| Formula | Symmetry | System | Functional | Result | expt. |
|---|---|---|---|---|---|
| BaLaAgTe3 | Cmcm | - | HSE06 | theoretical smallest valence-to-conduction band separation at the same k-point 1.84 eV | - |
| tetragonal RbLi₄F₅ | No. 141 | - | r2SCAN0 | theoretical VBM–CBM gap 11.1 eV | - |
| Co2NbSn | Fm-3m | - | r2SCAN | E_form -0.1 eV/atom | - |
| Li7PaO6 | R3 | - | r2SCAN | mass per unit volume 4.31 g cm⁻³; crystal binding energy relative to isolated atoms 4.95 eV/atom | - |
| Mg2ZnN2 | Cc | - | HSE06 | E_form -0.5 eV/atom | - |
| rhombohedral Ni₃Fe₂Te₂O₁₂ | No. 146 | - | r2SCAN | maximum magnetic moment on an individual atom 3.90 μ_B; saturation magnetic polarisation Js 0.00 T; magnetic energy difference ΔE = E_other − EFM (lowest-energy other order) -73.4 meV per magnetic atom | - |
| hexagonal LaHg₂ | No. 191 | non-spin-polarized | r2SCAN | mean atomic volume 27 Å3/atom | LaHg2 (P6/mmm): volume = 25.83 Å³/atom (diffraction) |
| V5O4F2 | P-3m1 | - | r2SCAN+U+rVV10 | mean atomic volume 10 Å3/atom | - |
| BaFeBO4 | P63 | - | r2SCAN+U | E_form -2.5 eV/atom | - |
| trigonal Li₂CaPo₂ | No. 164 | - | PBE | mean atomic volume 29 Å3/atom | - |
| LiIO4 | Pnc2 | - | r2SCAN | theoretical VBM–CBM gap 1.7 eV | - |
| orthorhombic TiSnS₃ | No. 62 | - | PBEsol | direction-averaged CLTE (PBEsol, full QHA, T = 300 K) 21.3 ×10⁻⁶ K⁻¹; magnitude ratio of negative to positive mode contributions to the CTE at 300 K (PBEsol) 3 % | - |